Hf2Sn2TeS3Se4, sheet by PBEsol → electron affinity 5.78 eV
Zr4Hf3N7 in No. 12 by r2SCAN+rVV10 → computed band gap 0.00 eV
zinc-blende indium monophosphide by PBE → bulk modulus 59 GPa [experiment: bulk modulus 71 GPa (from measured elastic constants)]
GaB3N3P in No. 25 by SCAN (remark: doubtful: it includes the strain energy of another functional's geometry) → formation energy -0.45 eV per atom